Benchmark for Cu3CdTi4O12 (Im-3)

### Lattice constant a
| source | value | notes |
|---|---|---|
| revPBE | 7.501 Å | calculated |
| r2SCAN meta-GGA | 7.384 Å | calculated |
| r²SCANh | 7.364 Å | calculated |
| HSEsol | 7.312 Å | calculated |
| PBE0 | 7.37 Å | calculated |
| RPBE | 7.519 Å | calculated |
| DFT (PBEsol) | 7.363 Å | calculated |
| PBE+D3 | 7.403 Å | calculated |
| DFT (PBE) | 7.453 Å | calculated |
| HSE06 hybrid DFT | 7.372 Å | calculated |
| r²SCAN+U | 7.397 Å | calculated |
| DFT-LDA | 7.289 Å | calculated |
| r²SCAN+rVV10 | 7.367 Å | calculated |
| r²SCAN+D3 | 7.362 Å | calculated |
| expt. | 7.384 Å | ceramic |
| expt. | 7.39 Å | diffraction |

### Volume
| source | value | notes |
|---|---|---|
| r2SCAN meta-GGA | 10.07 Å³/atom | calculated |
| PBE0 | 10.01 Å³/atom | calculated |
| BLYP | 10.66 Å³/atom | calculated |
| DFT (PBEsol) | 9.98 Å³/atom | calculated |
| DFT-LDA | 9.68 Å³/atom | calculated |
| DFT (PBE) | 10.35 Å³/atom | calculated |
| r²SCAN0 | 9.88 Å³/atom | calculated |
| r²SCANh | 9.98 Å³/atom | calculated |
| r²SCAN+rVV10 | 9.99 Å³/atom | calculated |
| B3LYP | 10.28 Å³/atom | calculated |
| HSE06 hybrid DFT | 10.02 Å³/atom | calculated |
| HSE06+D3 | 9.8 Å³/atom | calculated |
| r²SCAN+U | 10.12 Å³/atom | calculated |
| HSEsol | 9.78 Å³/atom | calculated |
| expt. | 10.09 Å³/atom | diffraction |